DFT results

AlBiLa2O6 [P4/mmm, no. 123] (at 3 GPa) was studied in PBEsol, where its mean atomic volume equals 14 Å³ per atom.
Pd2LiSb [Fm-3m, no. 225] was studied in PBEsol, where its mean atomic volume equals 15 Å³ per atom.
Within WC, MoTiN2 [P-6, no. 174] (remark: doubtful: it includes the strain energy of another functional's geometry) is found to have a ΔE_f of -1.3 eV atom⁻¹.
BiRbCs2F6 [Fm-3m, no. 225] (+1.6% biaxial strain in the (001) plane) was studied in PBEsol, where its theoretical bandgap energy equals 4.6 eV.
BiSb3Se6 [R3m] was studied in PET-OMAD-S+D3(BJ) (machine-learned potential), where its bulk modulus equals 48 GPa.
AgAu4 [C2/m, no. 12] was studied in EAM (force field), where its modulus of rigidity (Hill average) equals 30.30 GPa and its E_VRH equals 85.28 GPa.
Within PBEsol, TiZrSe4 [I-4m2, no. 119] is found to have a lattice parameter a of 5.179 Å, a c of 10.49 Å, a density of 5.369 g cm⁻³, a mean nearest-neighbour (NN) spacing of 2.557 Å, a min. Ti–1NN distance of 2.523 Å and a longest Ti bond length in the first coordination shell of 2.590 Å.
Within PBEsol, FeMnCaP2 [I-4m2, no. 119] (+1% biaxial strain in the (001) plane) is found to have an electronic DOS in a window of about ±0.2 eV centered on the Fermi energy of 0.828 states/eV per atom, an E_strain of 2.460 meV atom⁻¹ and a mean in-plane stress σ_∥ (positive = tensile) of 2.815 GPa.
Within r²SCAN, SnCs2I6 [Fm-3m, no. 225] is found to have a ΔE_f of -1.2 eV atom⁻¹.
Experimentally, MnGeO3 (Pbca) at ambient pressure has a volume of 12.20 Å³/atom (diffraction). Within SevenNet-l3i5 (machine-learned potential), ilmenite-type MnGeO3 [R-3, no. 148] (at 5 GPa) is found to have a mean atomic volume of 11 Å³ per atom.
Within PET-OMAD-S (machine-learned potential), VGaS4 [Cmcm, no. 63] (+0.8% biaxial strain in the (001) plane) is found to have a mean atomic volume of 21 Å³ per atom.
Within PBE, WO2S [P4/mmm, no. 123] is found to have a ΔE_f of -1.4 eV atom⁻¹.
As measured, CuAl2 (I4/mcm) has a Debye temperature of 402 K (single crystal, from elastic constants, pulse-echo-overlap elastic constants at 4.2 K). Within PET-OMat-S (machine-learned potential), fluorite-type CuAl2 is found to have a speed of sound (longitudinal, polycrystalline) of 6.109 km/s, a S-wave velocity of the polycrystalline material of 3.228 km/s and a Debye temperature (elastic) of 426.2 K.
trigonal Se [P3221] (-2% biaxial strain in the (11-20) plane) was studied in PBE+D3(BJ), where its out-of-plane strain ε_⊥ for the (11-20) orientation equals 2.247 %.
Within PBEsol, HfSrO3 [R3m, no. 160] is found to have a mean atomic volume of 14 Å³ per atom.
Within PBE, Be [P63/mmc, no. 194] (+1.6% biaxial strain in the (0001) plane, other dimensions held) (remark: doubtful; without LO-TO splitting) is found to have a maximum zone-center phonon frequency (no LO-TO splitting) of 777 cm⁻¹.